Computed values

AgZnVO4 in I-4, no. 82, +0.8% biaxial strain in the (100) plane / r²SCAN / volume 15.3 Å³/atom
ZnN6 in P21/c, no. 14, +0.5% biaxial strain in the (100) plane / r²SCAN+D3(BJ) / volume 13.6 Å³/atom
SbSO3F in P21/m, no. 11 / r²SCAN / volume 16.2 Å³/atom
Zn9Al2Ga in P-1, no. 2 / r²SCAN / volume 15.0 Å³/atom
VRuCo2 in P4/mmm, no. 123 / r²SCAN / volume 11.5 Å³/atom
SrPtZn2Ga in Imm2 / r²SCAN+SOC / volume 20.1 Å³/atom
Li2TeS3 in Cc, no. 9 / PET-OMAD-S (machine-learned potential) / volume 18.9 Å³/atom
zinc blende BP in F-43m, no. 216, -2% uniaxial strain along [110] / GFN1-xTB (tight binding) / volume 11.8 Å³/atom; vs experiment: unstrained BP (F-43m): volume = 11.68 Å³/atom (diffraction)
Ti4CuAl3 in P4/mmm / r²SCAN / volume 15.5 Å³/atom
TaPt2 in Cmcm, no. 63, -0.75% uniaxial strain along [100] / r²SCAN / volume 16.1 Å³/atom; vs experiment: unstrained TaPt2 (Cmcm): volume = 15.90 Å³/atom (diffraction)
MgGeP2O8 in C2/m, no. 12, -2% uniaxial strain along [001] / GGA-PBEsol / volume 10.4 Å³/atom
HfAuAl in P-6m2, no. 187 / rev-vdW-DF2 / volume 18.0 Å³/atom